Computed values

We ran DD-RSH-CAM on In2Ga4PAs5 [Pmm2] and found that its calculated band gap is 1.06 eV.
We ran PET-OMat-S+D3(BJ) (machine-learned potential) on triclinic GaNaP2Se3S3 [P1, no. 1] and found that its bulk modulus B0 is 26 GPa.
We ran PET-MAD-S 1.6 (machine-learned potential) on Mo2Ru [P-3m1] and found that its E_f is 0.11 eV per atom.
We ran PET-MAD-S 1.6 (machine-learned potential) on tetragonal Pb2HgMgP4 [I-4, no. 82] and found that its arithmetic mean of the Voigt and Reuss shear moduli is 21.84 GPa, its Young's modulus (Voigt–Reuss–Hill average) is 58.04 GPa, its second-order elastic constant C11 is 73.10 GPa, its second-order elastic constant C12 is 48.63 GPa, its second-order elastic constant C13 is 47.56 GPa and its second-order elastic constant C33 is 74.58 GPa.
We ran AM05 on monoclinic Cu2FeCd3O6 [C2/m, no. 12] and found that its atomic volume is 11.6 Å^3/atom.
When orthorhombic Hg2BeS3 [Imm2, no. 44] is calculated with DFT (PBEsol), the electron band mass is 0.10 m₀.
We ran AM05 on orthorhombic PtIrNiNb [Pmmm, no. 47] and found that its atomic volume is 14.1 Å^3/atom.
When monoclinic RbK3Ge2As4 [Cm, no. 8] (uniaxial strain ε = +2% along [100]) is calculated with DFT (PBEsol) (remark: doubtful), the static relative permittivity is 12.5.
We ran SCAN+rVV10 on cubic CuNiMg2 [Fm-3m, no. 225] and found that its mean density of states in a window of roughly ±0.2 eV centred on EF is 0.407 states/eV per atom and its ⟨vF⟩ is 8.041 10⁵ m/s.
When cubic B4AsP3 [P-43m, no. 215] is calculated with GLLB-SC, the orientationally averaged effective hole mass (harmonic average) is 0.298 m₀.
When CaPbO2S [P4mm] (on the lattice of CaSnO2S) is calculated with DFT (PBEsol) (remark: doubtful: the gap is so narrow that the bands may be crossed or inverted), the calculated band gap is 0.11 eV.
When thoreaulite (Ta2SnO6) is calculated with MACE-MPA-0 (machine-learned potential), the highest phonon frequency at q = 0 for the cell used in the calculation is 869.6 cm^-1.
We ran WC on BiAlO3 [P4mm] (at 10 GPa) and found that its atomic volume is 10.3 Å^3/atom.
We ran r2SCAN meta-GGA on BeCd4SSe4 [Imm2] and found that its E_f is -0.76 eV per atom.
When Na3Sc2AlSb3H3 [R3] is calculated with r2SCAN meta-GGA, the lowest optical-branch frequency at the BZ center (negative for an imaginary mode) is 43.25 cm^-1.
When cubic PbS2 [Pa-3, no. 205] is calculated with DFT (PBEsol), the atomic volume is 26.8 Å^3/atom.
When LaY2Rh3C6 [C2] is calculated with r2SCAN+D3(BJ)+SOC, the mean density of states in a window of roughly ±0.4 eV centred on EF is 0.190 states/eV per atom.
When tetragonal RhYGe3 [I4mm, no. 107] is calculated with PET-MAD-S 1.6 (machine-learned potential), the bulk modulus B0 is 99 GPa.
We ran SevenNet-l3i5 (machine-learned potential) on tetragonal NiPd2 [I4/mmm, no. 139] (uniaxial strain ε = +1% along [001]) (remark: doubtful: it relaxed to a cell whose proportions differ from the given one's by over 8%) and found that its energy relative to the unstrained structure is 0.313 meV/atom and its applied uniaxial stress (σ > 0 for tension) is 0.707 GPa.
We ran SOGGA on tetragonal CuMo2Nb [P4/mmm, no. 123] and found that its E_f is 0.15 eV per atom.
When rhombohedral In3Al4P4Bi3 [R3m, no. 160] is calculated with DFT (PBEsol), the atomic volume is 26.3 Å^3/atom.
We ran r2SCAN meta-GGA on Mn2AlB2 MAB phase [Cmmm] (+2% uniaxial strain along [100], other dimensions held) and found that its mean density of states in a window of roughly ±0.2 eV centred on EF is 0.325 states/eV per atom, its spin polarization near EF is 58.65 %, its maximum site-projected spin moment is 0.544 Bohr magnetons, its energy relative to the unstrained structure is 5.161 meV/atom and its applied uniaxial stress (σ > 0 for tension) is 9.173 GPa. In the lab, unstrained Mn2AlB2 (Cmmm) shows an ordered moment of 0.71 μB (for Mn, at 1.6 K, by neutron diffraction).
We ran EAM (force field) on trigonal Al2Co7 [P-3m1, no. 164] and found that its second-order elastic constant C44 is 49.40 GPa, its ν_VRH is 0.357, its longitudinal wave speed cL in a polycrystal is 5.944 km/s, its shear sound speed (polycrystalline) is 2.803 km/s and its θD^el is 411.0 K.
When orthorhombic AuPd3 [Cmmm, no. 65] is calculated with EAM (force field), the atomic volume is 15.3 Å^3/atom.